Computed values

zinc-blende AlP in F-43m, +1% uniaxial strain along [111]
functional: DFT (PBEsol)
calculated band gap Eg: 1.42 eV
observed: unstrained AlP (F-43m): band gap = 2.45 eV (300 K, indirect)

beta-cristobalite SiO2 in I-42d, at 8 GPa
functional: r2SCAN meta-GGA
calculated band gap Eg: 7.25 eV
observed: SiO2 (quartz, P3121) at ambient pressure: band gap = 9.0 eV (approximate)

AuIn2 in Fm-3m, at 3 GPa
functional: optB88-vdW
electronic density of states near the Fermi level (within about 0.2 eV): 0.340 states/eV per atom
Fermi-surface average of vF: 11.81 10⁵ m/s

ordered Mg0.5Zn0.5Se in R-3m
functional: DFT (PBEsol)
remark: doubtful
static dielectric constant: 36.0

AgAl in P-6m2
functional: DFT (PBE)
atomic volume: 17.0 Å³/atom
observed: AgAl (R-3m): volume = 17.18 Å³/atom (diffraction)

cubic GaAs, under 4 GPa
functional: DFT (PBEsol)
Hill-averaged shear modulus GH: 44.79 GPa
Young's modulus (Voigt–Reuss–Hill average): 114.7 GPa
elastic modulus C11: 127.1 GPa
elastic modulus C12: 66.68 GPa
elastic modulus C44: 58.35 GPa
observed: GaAs (F-43m) at ambient pressure: shear modulus = 46.6 GPa, Young's modulus = 118 GPa, C11 = 118 GPa (293 K), C12 = 53.4 GPa (300 K); GaAs (cubic, F-43m) at ambient pressure: C44 = 59 GPa (single crystal, 298 K, adiabatic)

Zr3TaC4 in Pm-3m
functional: DFT (PBE)
atomic volume: 12.5 Å³/atom

ZrScNi4Si4 in Cmmm
functional: DFT (PBEsol)
calculated density: 5.956 g/cm^3
mean nearest-neighbor separation: 2.377 Å
a-axis length: 5.293 Å
unit-cell edge length b: 9.607 Å
cell parameter along the c axis: 5.299 Å
mean Sc–neighbor distance (16 nearest neighbors): 2.968 Å

hexagonal OsB2
functional: revPBE
calculated band gap Eg: 0.00 eV
observed: OsB2 (orthorhombic, Pmmn): band gap = 0 eV (metallic, no gap)

CdGeN2 in R-3m
functional: PET-MAD-S 1.6+D3(BJ) (machine-learned potential)
elastic modulus C44: 57.18 GPa
Voigt-Reuss-Hill Poisson ratio ν_VRH: 0.311
polycrystalline longitudinal sound velocity: 6.293 km/s
isotropic aggregate VS: 3.297 km/s
ΘD (elastic): 496.8 K

LiAg in R-3m
functional: DFT (PBEsol)
atomic volume: 15.0 Å³/atom
observed: LiAg (Pm-3m): volume = 15.90 Å³/atom (diffraction)

CsLuS2 in R-3m
functional: PET-OMAD-S (machine-learned potential)
atomic volume: 26.9 Å³/atom

CuAu-ordered Ga0.5Al0.5N, (001) biaxial strain, ε = +0.8%
functional: DFT (PBE)
conduction-band effective mass: 0.25 m₀

alpha-Zr
functional: r2SCAN meta-GGA
electronic density of states near the Fermi level (within about 0.2 eV): 0.849 states/eV per atom
Fermi-surface average of vF: 3.761 10⁵ m/s

alpha′-Ag3In in Pm-3m
functional: DFT (PBE)
Voigt-Reuss-Hill Poisson ratio ν_VRH: 0.382
polycrystalline longitudinal sound velocity: 3.341 km/s
isotropic aggregate VS: 1.461 km/s
ΘD (elastic): 184.2 K

ScAl2N3 in P3m1, +3% uniaxial strain along [0001], other dimensions held
functional: PBE0
calculated direct gap Eg,dir: 5.034 eV